Within DD-r²SCANH, defect chalcopyrite MnGa₂S₄ ((001) in-plane biaxial strain of +3%, no out-of-plane cell relaxation) is found to have a theoretical E_gap of 3.5 eV. Experiment gives unstrained MnGa2S4 (I-4) a band gap of 3.47 eV (single crystal, in the basal plane, spectroscopic ellipsometry).
Within PET-OMat-S (machine-learned potential), Mg2PN3 (Cmc21) is found to have an atomic volume of 11 A^3/atom. When it is measured, the volume is 10.87 Å³/atom (diffraction).
tetragonal Zr₃Cu₂ intermetallic (I4/mmm) was studied in PBEsol, where its E_form equals -0.1 eV per atom.
Within LDA, Hg4SSeTe2 (Amm2) is found to have an E_form of -0.2 eV per atom.
monoclinic silver mercury indium sulfide AgHg₂InS₄ (Cm) was studied in HISS+SOC, where its hole conductivity effective mass (directional harmonic mean) equals 0.401 m₀.
trigonal GaAl₂NP₂ (P3m1) ((0001) in-plane biaxial strain of +1%, no out-of-plane cell relaxation) was studied in HSE06, where its theoretical E_gap equals 0.9 eV.
Within SevenNet-0 (machine-learned potential), tetragonal MnCuAl intermetallic (P4/nmm) is found to have a C44 of 96.34 GPa, a Poisson's ratio (Voigt–Reuss–Hill average) of 0.333, a polycrystalline longitudinal sound velocity of 6.353 km/s, a transverse acoustic velocity vT in polycrystalline form of 3.181 km/s and a Debye temperature from elastic constants of 465.0 K.
Within TM, cubic titanium platinum silicide TiPtSi (F-43m) is found to have an atomic volume of 17 A^3/atom.
Sc2IrAg (P4/mmm) was studied in r2SCAN, where its lowest Γ-point phonon frequency excluding acoustic modes (imaginary reported as negative) equals 54.09 cm-1.
monoclinic Ag₂HfBr₅Cl (Cm) was studied in HSE06+BSE, where its binding energy Eb of the lowest-energy direct exciton equals 1.016 eV and its lowest bright exciton energy equals 2.445 eV.
Within PBEsol, In2Ga3AsSb4 (Imm2) is found to have an E_form of -0.1 eV per atom.
orthorhombic silver cadmium gallium telluride AgCd₂GaTe₄ (Pmn2₁) was studied in PBEsol, where its transverse acoustic velocity vT in polycrystalline form equals 1.614 km/s and its Debye temperature from elastic constants equals 170.1 K.